Calculated properties

r²SCAN gives CsCa4As3 [P4/mmm] a directional harmonic mean hole mass ⟨1/m_h*⟩⁻¹ of 0.505 m₀.
DD-RSH-CAM gives orthorhombic AgAlO2 a computed band gap of 3.98 eV. When it is measured, the band gap is 2.95 eV (powder).
GGA-PBEsol predicts that wurtzite InP [P63mc, hexagonal] (uniaxial strain ε = -2.4% along [11-20]) has a min. optical phonon freq. at Γ (imag. as negative) of 48.80 cm⁻¹.
vdW-DF2 gives Ba2AlSi [Amm2, orthorhombic] a computed band gap of 0.00 eV.